Simulation summary

Fe9Hf2Sc (R-3m, rhombohedral), neutral Hf vacancy (V_Hf), 36 atoms per supercell, pure elements as reference by r2SCAN+rVV10 (remark: doubtful: it includes the strain energy of another functional's geometry) => formation energy 4.60 eV
sudovikovite (platinum(IV) selenide), Fe dopant on a Pt site (Fe_Pt), 1 in every 9 substituted by rev-vdW-DF2 => density of states within about 0.4 eV of the Fermi level 0.355 states/eV per atom, spin polarisation near the Fermi level -19.51 %, net spin moment of the cell 0.658 μB, largest spin moment on one atom 0.625 μB
Ir3Rh2 (I4/mmm), Mn substituting for Rh, 1 in 10 by PBEsol+DMFT => largest lasting moment of a d shell in the paramagnet 2.828 μB, largest instantaneous moment of a d shell 3.240 μB
WO3 (P4/nmm) by DFT (r2SCAN) => volume 14.0 Å³ per atom; vs measured: volume = 13.83 Å³/atom (diffraction)
AsCuGeZr (P4/nmm, tetragonal), Ag dopant on a Cu site (Ag_Cu), 1 in every 8 substituted by DFT (LDA) => density of states within about 0.4 eV of the Fermi level 0.196 states/eV per atom
(100)-oriented cupric molybdate-III surface (P-1, triclinic), 13.9 Å thick by DFT-PBEsol (remark: not the ground state) => magnetic moment 0.05 μB per atom
Na2CuF4 (P21/c), (010) surface, 9.2 Å film by DFT (r2SCAN) => ionization energy 5.61 eV
Ir2NiSc3 (P4/mmm, tetragonal) by PET-OMat-S (machine-learned potential) => shear modulus (Hill average) 61.74 GPa, Young's modulus (Hill average) 160.9 GPa, elastic constant C11 222.5 GPa, elastic constant C12 101.6 GPa, elastic constant C13 98.76 GPa, elastic constant C33 189.3 GPa
Sr2SiO4 (Fddd), (010) surface, 5.1 Å film by vdW-DF-cx (remark: doubtful: it includes the strain energy of another functional's geometry) => surface energy 0.91 J/m²
CoFe3Mn (Cmmm, orthorhombic) by PET-OMat-S (machine-learned potential) => bulk modulus 165 GPa
anti-CdI2-type ditantalum carbide, Ir dopant on a Ta site (Ir_Ta), dopant: Ir, 16.7% by rev-vdW-DF2 => density of states within about 0.4 eV of the Fermi level 0.462 states/eV per atom
platinum disulphide (R-3m, rhombohedral), ultrathin sheet, 2 ML by SCAN => hole mass (harmonic mean over directions) 0.930 m_e
HfZr2Cu (P4/mmm), (110) surface, 8.9 Å film by hybrid DFT (HSE06) (remark: doubtful: it includes the strain energy of another functional's geometry) => surface energy 1.77 J/m²
Ge3Si6C (Imm2), neutral Si vacancy (site 4 of 6), 50-atom cell, from the pure elements by hybrid DFT (HSE06) (remark: doubtful: it includes the strain energy of another functional's geometry) => formation energy 2.25 eV
Cu12Nb2Ti (I4/m, tetragonal) by hybrid DFT (HSE06) => calculated band gap 0.00 eV
(001)-oriented AlNi8 surface (I4/mmm, tetragonal), 5.2 Å thick by hybrid DFT (HSE06) => calculated band gap 0.00 eV